{"compound": "spinel nickel germanate", "method": "HSE06, on the structure from r²SCAN+U, of the electrons alone, at long wavelengths", "birefringence": 0.000, "refractive index": 2.029}
{"compound": "Ca5Cu2N4", "space_group": "P4/ncc, no. 130", "method": "r²SCAN+rVV10", "net moment [μB per atom]": 0.00}
{"compound": "AgCu2PS4 (120) surface", "space_group": "Pmn21, no. 31", "method": "r²SCAN+rVV10", "surface energy [J/m²]": 0.39}
{"compound": "CaYO(BO3)", "space_group": "Pnma, no. 62", "system": "temperature: 300", "method": "Boltzmann equation in PET-MAD, on a structure that the potential relaxed and DFT didn't", "mean lattice thermal conductivity at 300 K by the Boltzmann equation in a learned potential [W/(m K)]": 4.24, "lattice thermal conductivity in its best direction at 300 K by the Boltzmann equation in a learned potential [W/(m K)]": 6.63, "lattice thermal conductivity in its worst direction at 300 K by the Boltzmann equation in a learned potential [W/(m K)]": 2.91, "ratio of the best direction's lattice thermal conductivity to the worst's at 300 K by the Boltzmann equation in a learned potential": 2.28, "mean lattice thermal conductivity with one isotope of each element at 300 K by the Boltzmann equation in a learned potential [W/(m K)]": 4.30, "mean width of the phonons, as a share of their frequency, at 300 K by the Boltzmann equation in a learned potential [%]": 2.02}
{"compound": "Cu2InAlTe4", "space_group": "I-4", "method": "r²SCAN's bands fitted to HSE06's (with spin-orbit coupling)", "band gap of the bands used, in HSE06 with spin-orbit coupling [eV]": 1.54}
{"compound": "calcium selenite (CaSeO3)", "space_group": "R-3, no. 148", "method": "HSE06", "calculated least direct gap [eV]": 5.92, "calculated band gap with spin-orbit coupling [eV]": 5.89}
{"compound": "double perovskite Ba2ScSbO6", "method": "r2SCAN", "electronic permittivity by r2SCAN": 4.20}
{"compound": "NaCa4B3N6", "space_group": "Im-3m, no. 229", "method": "r2SCAN", "volume [Å³ per atom]": 13.4}
{"compound": "Ho5S4", "space_group": "R-3m, no. 166", "method": "r2SCAN", "spread of the superconducting gap over the Fermi surface in r2SCAN [%]": 25, "coherence length without defects in r2SCAN [nm]": 185, "London penetration depth without defects in r2SCAN [nm]": 79, "product of λ and the phonons' mean square energy in r2SCAN [meV²]": 155, "logarithmic mean energy of the phonons that couple [meV]": 11.3}
{"compound": "Fe6Co", "space_group": "R-3m, no. 166", "method": "r2SCAN", "density [g/cm³]": 8.13, "energy above competing phases [meV/atom]": 7, "cohesive energy [eV/atom]": 4.74, "states at Fermi level [per eV per atom]": 0.59}
{"compound": "NiMnFeS4", "space_group": "Imma, no. 74", "method": "r2SCAN", "density [g/cm³]": 4.16, "energy above competing phases [meV/atom]": 7, "cohesive energy [eV/atom]": 4.17, "states at Fermi level [per eV per atom]": 0.31}
{"compound": "Hf3ZrN4", "space_group": "R-3m", "system": "spin-orbit: if heavy", "method": "the bands' velocities (r²SCAN, with PBEsol's spin-orbit correction)", "plasma energy in r2SCAN, with any correction for spin-orbit coupling [eV]": 7.89}
{"compound": "CrVMoO7", "space_group": "P-1, no. 2", "method": "r²SCAN+U", "lowest optical vibration at Γ [cm⁻¹]": 63}
{"compound": "VSBr", "space_group": "I-4m2, no. 119", "method": "r2SCAN", "density [g/cm³]": 4.09, "energy above competing phases [meV/atom]": 10, "cohesive energy [eV/atom]": 4.18}
{"compound": "tetragonal Mn2Sb", "space_group": "P4/nmm", "method": "r2SCAN", "remark": "the magnetic order is undecided", "largest atomic moment [μB]": 4.24, "magnetisation [T]": 0.18, "size of the spin polarisation at Fermi level [%]": 52, "lead of parallel spins over the best other order [meV per magnetic atom]": -70, "experimental value": "ordered moment 3.9 μB (Cu2Sb type, for Mn, Mn2 site, antiparallel to Mn1), saturation magnetisation 0.29 T (293 K)"}
{"compound": "TiMoN2", "space_group": "P63/mmc, no. 194", "method": "r2SCAN", "depth of absorption at 30.4 nm by TDDFT [nm]": 9.7, "depth of absorption at 58.4 nm by TDDFT [nm]": 4.9, "reflectance at 30.4 nm by TDDFT [%]": 1.59, "reflectance at 58.4 nm by TDDFT [%]": 26.3}
{"compound": "Pd5Se", "space_group": "C2/m, no. 12", "method": "r²SCAN, from the optical spectrum", "plasma energy of the free electrons [eV]": 4.16}
{"compound": "B4 magnesium selenide", "method": "Boltzmann equation in r²SCAN", "share of the lattice thermal conductivity that is tunnelling between modes at 300 K by the Boltzmann equation in r2SCAN [%]": 0.15, "ratio of the best direction's lattice thermal conductivity to the worst's at 300 K by the Boltzmann equation in r2SCAN": 1.17, "lattice thermal conductivity in its worst direction at 300 K by the Boltzmann equation in r2SCAN [W/(m K)]": 23.58, "mean width of the phonons, as a share of their frequency, at 300 K by the Boltzmann equation in r2SCAN [%]": 0.74, "mean lattice thermal conductivity in r2SCAN at 300 K [W/(m K)]": 24.9}
{"compound": "SrP", "space_group": "P-62m, no. 189", "method": "r²SCAN+rVV10", "energy of formation [eV per atom]": -1.25}
{"compound": "ZrGe2O6", "space_group": "P-31m, no. 162", "method": "r²SCAN+rVV10", "lattice thermal conductivity in its best direction at 300 K by the Boltzmann equation in r2SCAN [W/(m K)]": 19.15}
{"compound": "Ti2NCl2", "space_group": "P-3m1, no. 164", "method": "phonons alone in r²SCAN, at 300 K", "mean free path of electrons at 300 K in r2SCAN [nm]": 6.2}
{"compound": "YOsSi", "space_group": "Pnma, no. 62", "method": "r2SCAN", "volume [Å³ per atom]": 17.9}
{"compound": "Tb4RuTe (102) surface", "space_group": "Pnma, no. 62", "method": "r2SCAN", "work function [eV]": 3.27}
{"compound": "CaCr2O4", "space_group": "Pnma", "method": "r2SCAN", "energy of formation [eV per atom]": -2.73, "experimental value": "formation enthalpy -1830 kJ/mol (298 K, thermochemical tables)"}
{"compound": "La5Ru2", "space_group": "C2/c, no. 15", "method": "r²SCAN with the coupling to phonons", "Sommerfeld coefficient γ in r2SCAN, with any correction for spin-orbit coupling [mJ/(mol K²)]": 28.09}
{"compound": "CaY2Te4", "space_group": "C2/m, no. 12", "method": "HSE06", "electronic permittivity": 6.64, "lowest optical vibration at Γ [cm⁻¹]": 60, "highest vibration at Γ, with the longitudinal shift [cm⁻¹]": 214}
{"compound": "K2Nb3Cl9", "space_group": "C2/m", "method": "a calculation of effective masses (r²SCAN on HSE06's structure, without spin-orbit coupling)", "holes' distance to the next band at their edge [eV]": 0.98}
{"compound": "defect chalcopyrite zinc gallium telluride", "method": "r2SCAN", "volume [Å³ per atom]": 30.8}
{"compound": "Sr5Mn5O13", "space_group": "P4/m", "method": "r2SCAN", "net moment [μB per atom]": 0.00}
{"compound": "Sc3GeN2", "space_group": "P63/mmc", "system": "(10-12) surface", "method": "r2SCAN", "surface energy [J/m²]": 1.75}
{"compound": "BaPdBi", "space_group": "P-6m2, no. 187", "method": "r2SCAN", "bulk modulus [GPa]": 48}
{"compound": "Ba3Sr4O7", "space_group": "R-3m", "system": "temperature: 300", "method": "r2SCAN", "lattice thermal conductivity along c at 300 K by the Boltzmann equation in r2SCAN [W/(m K)]": 3.47}